compound; space group; case; functional; remark; result; expt.
Na2InAlSn4; C2; -; DFT (r2SCAN); -; magnetization M 0.0 μ_B/atom; -
rhombohedral Ga₃InZnON₄; R3m, rhombohedral; -; hybrid DFT (HSE06); -; calculated minimum direct band gap 1.70 eV; -
monoclinic ordered AgGaTe₀.₅S₁.₅; C2, monoclinic; -; strained cells' levels (r2SCAN, without spin-orbit coupling); -; CBM deformation potential E_def 5.6 eV; -
antifluorite magnesium stannide; -; -; r2SCANh; -; formation energy per atom -0.3 eV/atom; formation enthalpy = -76.57 kJ/mol
monoclinic LaTl₂KS₃; P2₁/m, monoclinic; -; an optimally tuned hybrid with spin-orbit coupling; -; calculated bandgap 2.5 eV; -
Tl3VO4; P63; -; r2SCAN+rVV10; -; "shear modulus G 11 GPa; Young's modulus E 27 GPa"; -
tetragonal ordered BeTe₀.₅S₀.₅; I-42d, tetragonal; -; DD-r2SCANH with spin-orbit coupling; -; calculated bandgap 3.3 eV; -
Pb3Ta4O13; R3m; (10-11) surface; DFT (r2SCAN); -; surface energy σ 1.0 J m⁻²; -
triclinic Hg₃SrB₄O₁₀; P1, triclinic; -; DFT (r2SCAN); -; magnetization M 0.0 μ_B/atom; -
tetragonal BeSiP₂; P-4m2, tetragonal; -; DFT (r2SCAN); without LO-TO splitting; highest Γ-point phonon frequency 610 cm-1; -
hexagonal Pt₂Pd; P6₃/mmc, hexagonal; -; DFT (r2SCAN); -; incompressibility 242 GPa; -
tetragonal Ni₁₄O₁₅(001) surface; I4/m, tetragonal; -; DFT (r2SCAN); -; surface energy σ 1.0 J m⁻²; -
BaCa8Pd; P-31m; -; DFT (r2SCAN); -; "maximum atomic magnetic moment μ_max 0.14 Bohr magnetons; saturation magnetic polarisation Js 0.03 T; abs(P(EF)) 7 %"; -
Zr2TiN4; Fd-3m; -; DFT (r2SCAN); -; mean atomic volume 13 Å³ per atom; -
TaCoSi; Pnma; -; DFT (r2SCAN); -; mean atomic volume 13 Å³ per atom; -
KNbO2; P63/mmc; -; r2SCANh; -; "calculated minimum direct band gap 2.27 eV; bandgap calculated with spin–orbit coupling (SOC) 1.88 eV; mass density 5.43 g cm⁻³; signed distance to the hull of all other phases (positive above) 15 meV per atom"; -
tetragonal Ir₄Co; I4/m, tetragonal; -; r2SCAN, Reuss's bound at 300 K; -; bulk modulus in the Reuss approximation at T = 300 K from the r2SCAN meta-GGA 319.9 GPa; -
stage-1 potassium graphite; -; -; DFT (r2SCAN); -; intrinsic resistivity at 300 K 11 uOhm cm; resistivity = 10.5 μΩ cm (in the basal plane, 300 K, electrical conductivity, graphite intercalation compound)
orthorhombic ScYTe₆; Amm2, orthorhombic; -; r2SCAN+rVV10, for the best-conducting or the mean polarisation; -; lowest plasmon energy ħω_p (highest-conductivity or averaged polarization) 16.63 eV; -
monoclinic Ta₂BiLaCa₄O₁₂(101) surface; P2₁, monoclinic; -; DFT (r2SCAN); -; surface energy σ 1.0 J m⁻²; -
Bi2GaO5; C2/c; -; r2SCAN+rVV10; -; mean atomic volume 15 Å³ per atom; -
monoclinic Sb₄O₄BrF₃(001) surface; P2₁/m, monoclinic; -; r2SCAN+rVV10; -; surface energy σ 0.1 J m⁻²; -
rhombohedral SnBi₃Ba₃KO₁₂; R-3m, rhombohedral; -; r2SCAN+rVV10; -; incompressibility 132 GPa; -
cubic rubidium auride (RbAu); Pm-3m, cubic; -; DFT (r2SCAN); -; mean atomic volume 35 Å³ per atom; volume = 34.41 Å³/atom (293 K, diffraction)